Formula & Space group & measured & Theory & Volume per atom [Å^3/atom] \\
\hline
Ag1 Cu3 Hf1 In4 Mg4 Zr3 & R3m, #160 & - & PET-OMAD-S (machine-learned potential) & 18.9 \\
SnNi2S3 & P-3m1 & - & SevenNet-l3i5 (machine-learned potential) & 18.0 \\
Sr2RuNiSi2 & P-4m2 & - & HSE06 & 23.8 \\
Co2Ir3Al5 & C2/m & - & MACE-MPA-0 (machine-learned potential) & 13.0 \\
Bi2 Cs2 Pt1 & Cmcm, #63 & - & r2SCAN & 42.0 \\
Cd1 Gd3 Pd3 Sn2 & Amm2, #38 & - & PET-OMat-S (machine-learned potential) & 22.6 \\
Ba1 Bi1 Ge1 Pt2 & P21/m, #11 & - & r2SCAN+SOC & 23.5 \\
In3GaSb2As2 & Amm2 & - & WC & 31.5 \\
As1 B5 Bi1 P2 Sb1 & P1, #1 & - & PBEsol+D3(BJ) & 14.2 \\
Pt2 Sn1 & I4/mmm, #139 & - & r2SCAN & 19.3 \\
cubic SrTiO3 & Pm-3m & volume = 11.85 Å³/atom (diffraction) & AM05 & 11.9 \\
Hg1 Mg3 Se1 Te3 & R3m, #160 & - & PBEsol+D3 & 30.7 \\
Ca3 Co2 Mn1 P6 Ru3 & F222, #22 & - & PET-OMat-S (machine-learned potential) & 15.5 \\
ordered Zn0.5Hg0.5Se & Cm, #8 & - & vdW-DF2 & 29.7 \\
Fe6 Ge2 P1 & P-62m, #189 & - & PBEsol & 11.6 \\
Pt1 Sn6 Sr2 & P-3m1, #164 & - & PBEsol & 26.1 \\